Computed values

According to PBEsol, a (010) slab of TaW (space group #35) (slab thickness = 6.9 Å) has a calculated bandgap of 0.0 eV.
According to GLLB-SC, a sheet of Ga2TeSe has a calculated bandgap of 2.2 eV.
According to HSE06@PBE, AlGa3O6 (space group Cm) has a calculated bandgap of 4.5 eV. As measured, Al0.5Ga1.5O3 (alloy, monoclinic beta, C2/m) has a band gap of 5.15 eV (film, XPS energy loss onset).
At the vdW-DF-cx level, the (010) surface of PtPdSi2 (space group Pmc21) (12.1 Å film) shows a calculated bandgap of 0.0 eV.
At the PBE level, a (100) slab of CsRb (space group #123) (slab thickness = 17.4 Å) shows a calculated bandgap of 0.0 eV.
According to PBEsol+D3, a (110) slab of tetragonal lithium metaborate (slab thickness = 4.5 Å) has a calculated bandgap of 5.3 eV. Experimentally, bulk LiBO2 (P21/c) has an optical gap of 7.56 eV (vacuum-UV transmission cutoff).
At the PBE level, Ga2Sc3N5 (space group C2/m) shows a calculated bandgap of 1.2 eV.
According to SCAN, thortveitite-type In2Ge2O7 (space group C2/m) has a calculated bandgap of 2.6 eV. As measured, In2Ge2O7 (C2/m) has a band gap of 4.43 eV.
At the LDA level, a (100) slab of MoNbW (space group #42) (slab thickness = 4.8 Å) shows a calculated bandgap of 0.0 eV.
According to HSE06@PBE, a 2D slab of BiI<sub>6</sub>Sb (space group #149) (1L nanosheet) has a calculated bandgap of 2.9 eV.
At the PBE level, a (100) slab of BrO<sub>2</sub>PbSb (space group #107) (slab thickness = 3.9 Å) shows a calculated bandgap of 2.6 eV. When bulk BrO2PbSb (alloy, I4/mmm) is measured, the band gap is 2.67 eV (UV/Vis diffuse reflectance).
At the LDA level, AlGaInN<sub>3</sub> (space group #4) shows a calculated bandgap of 1.8 eV.
According to HSE03, the (110) surface of ThCl4 (space group I41/amd) (17.9 Å film) has a calculated bandgap of 5.0 eV.
At the PBEsol level, Fe<sub>2</sub>NiPt<sub>5</sub> (space group #139) shows a calculated bandgap of 0.0 eV.
According to HSE06, CdHgSe<sub>2</sub> (space group #156) has a calculated bandgap of 0.5 eV.
According to PBEsol, AlGa<sub>2</sub>In<sub>5</sub>P<sub>3</sub>Sb<sub>5</sub> (space group #6) has a calculated bandgap of 0.0 eV.